When Zn2SeTe (R3m) (R3m order with 12% unlike pairs) is calculated with PET-OMat-S (machine-learned potential), the energy relative to the R3m order with 25% unlike pairs is -0.719 meV/atom.
When Mg7Se6Te (R3m) is calculated with SevenNet-l3i5 (machine-learned potential), the lowest optical phonon at the zone centre (negative if imaginary) is 27.38 cm⁻¹.
We ran GGA-PBEsol on BaSeF6 (C2) and found that its density is 4.625 g/cm³, its mean distance to the nearest neighbour is 2.030 Å, its lattice constant a is 6.467 Å, its lattice constant b is 7.421 Å, its lattice constant c is 5.051 Å and its β of the conventional cell is 101.9 °.
When SnPtS4 (P-4m2) is calculated with r²SCAN, the hole mass (harmonic mean over directions) is 0.983 m_e.
We ran GGA-PBEsol on Pd2CdAuZn (Cmcm) and found that its formation energy is -0.42 eV per atom.
When Sc3RuCo2Ga3 (P-62m) is calculated with GGA-PBEsol, the density of states within about 0.2 eV of the Fermi level is 0.897 states/eV per atom and the spin polarisation near the Fermi level is -7.82 %.
When Sn (R-3m) is calculated with BEEF-vdW, the volume is 28.8 Å³ per atom. In the lab, Sn (I41/amd) shows a volume of 27.06 Å³/atom (298 K, diffraction).
We ran r²SCAN on BaSrS2O8 (P-3m1) and found that its bulk modulus is 54 GPa.